DFT results

| formula | symmetry | system | functional | remark | result | expt. |
|---|---|---|---|---|---|---|
| Fe2Mn2Al | R-3m, No. 166 | - | HISS | - | net magnetic moment 2.81 μB/atom | - |
| TaWIr6 | P4/mmm, No. 123 | - | LDA | - | formation energy -0.52 eV/atom | - |
| CaMoO4 | Cmcm | on the lattice of SrMoO4 | MN12-SX | - | theoretical smallest direct gap 5.643 eV | unstrained CaMoO4 (tetragonal scheelite, I41/a): band gap = 4.5 eV (single crystal, optical absorption) |
| LaNi3Cu2 | Cmmm, No. 65 | - | HSE06 | - | formation energy -0.20 eV/atom | LaNi3Cu2 (P6/mmm): formation enthalpy = -128.3 kJ/mol (298 K) |
| Gd2MnFe2 | Immm, No. 71 | - | MACE-MPA-0 (machine-learned potential) | doubtful: it relaxed to a cell whose proportions differ from the given one's by over 8% | volume 18.6 Å³/atom | - |
| Cd3ZnSe3Te | Cm | +1.5% uniaxial strain along [100], other dimensions held | MACE-MPA-0 (machine-learned potential) | - | energy relative to the unstrained cell 1.383 meV/atom; uniaxial stress, positive in tension 0.976 GPa | - |
| Ta3Ru | Immm | - | HSE06 | - | density of states within about 0.2 eV of the Fermi level 0.376 states/eV per atom; mean Fermi velocity 6.266 10⁵ m/s | - |
| Al3NAs2 | I-4m2, No. 119 | - | r2SCAN | without LO-TO splitting | highest zone-center phonon frequency 514 cm-1 | - |
| zinc-blende ZnS | - | uniaxial strain ∥ [001]: -2% | r2SCANh | - | theoretical smallest direct gap 3.342 eV | unstrained ZnS (cubic, F-43m): band gap = 3.8 eV (single crystal) |
| L12 FeCu3 | Pm-3m | - | PBEsol | not the ground state | elastic constant C12 155.6 GPa; elastic constant C44 73.00 GPa; largest spin moment on one atom 2.552 μB; Poisson's ratio (Hill average) 0.396 | - |
| AlInF4 | C2/c | - | LDA | - | volume 12.6 Å³/atom | - |
| AlHfPtPd | F-43m, No. 216 | - | HSE06 | - | theoretical band gap 0.00 eV | - |
| Zr4W | I4/m, No. 87 | - | HSE06 | without LO-TO splitting | highest zone-center phonon frequency 201 cm-1 | - |
| ordered Mg0.25Zn0.75Se | P-4m2, No. 115 | - | GW (G0W0 from HSE06) | - | theoretical band gap 3.24 eV | - |
| BiTaO4 (bismuth orthotantalate) | I41/amd, No. 141 | - | MS1 | - | formation energy -2.11 eV/atom | - |
| Rb2Li2PbO4 | C2/m, No. 12 | - | optB88-vdW | - | hole mass (harmonic mean over directions) 2.400 m_e | - |
| K2SiH6 (potassium hexahydridosilicate) | P-3m1, No. 164 | - | DD-RSH-CAM | - | theoretical smallest direct gap 4.519 eV | - |
| ordered Cs2.5Rb0.5Au2I | C2/m, No. 12 | - | r2SCAN+D3(BJ)-ATM+SOC | - | volume 49.1 Å³/atom | - |
| Ti2ZrS4Se2 | P3m1, No. 156 | - | r2SCAN+D3(BJ) | without LO-TO splitting | highest zone-center phonon frequency 363 cm-1 | - |
| Li2NaInCl6 | R3, No. 146 | - | MACE-MPA-0 (machine-learned potential) | without LO-TO splitting | highest zone-center phonon frequency 271 cm-1 | - |
| Gd2Ru3Pt | R-3m | - | r2SCAN | doubtful | transverse speed of sound in a polycrystal 1.920 km/s; elastic Debye temperature 245.3 K | - |
| TiV2WN4 | P3m1, No. 156 | at the lattice parameters of TiTa2WN4 | PBEsol+DMFT | - | largest lasting moment of a d shell in the paramagnet 0.162 μB; largest instantaneous moment of a d shell 1.740 μB; mass enhancement of the quasiparticles 1.239 | - |
| NaH2N | P-421m | - | rVV10 | without LO-TO splitting | highest zone-center phonon frequency 3267 cm-1 | NaH2N (Fddd): highest zone-centre phonon = 3258 cm⁻¹ (powder, 295 K, Raman spectroscopy) |
| AgPN2 | I-42d, No. 122 | at a pressure of 12 GPa | PBEsol | - | static dielectric constant 10.8 | - |